First-principles data

Q: What does PBEsol give for LiMnAs in P4/nmm, #129?
A: The volume is 17 A^3/atom.
In experiments on LiMnAs (P4/nmm), the volume is 18.72 Å³/atom (diffraction).

Q: What does PBEsol give for Sr2AlTaO6 in P4/mmm, #123 (-0.5% [100] uniaxial strain)?
A: The volume is 12 A^3/atom.

Q: What does LDA give for Pb2HfTiO6 in P4mm, #99 ((001)-plane biaxial strain: +3%)?
A: The volume is 13 A^3/atom.

Task: estimate the PBE result for NbIrGe in Pnma, #62 ((001)-plane biaxial strain: +0.75%).
Answer: volume 16 A^3/atom
In experiments on unstrained NbIrGe (Pnma), the volume is 15.52 Å³/atom (diffraction).

Q: What does PET-OMat-S (machine-learned potential) give for SnPb2Si3Ge6 in P31m, #157 ((0001)-plane biaxial strain: -2.4%)?
A: The volume is 26 A^3/atom.

Q: What does MACE-MPA-0 (machine-learned potential) give for LaYCr2O6 in R3, #146 (+1% [0001] uniaxial strain)?
A: The volume is 12 A^3/atom.

Q: What does PBE give for NaAuO2 in C2/m?
A: The volume is 14 A^3/atom.

Task: estimate the PBE+U result for Ba2Cr2MnO8 in C2/m.
Answer: volume 14 A^3/atom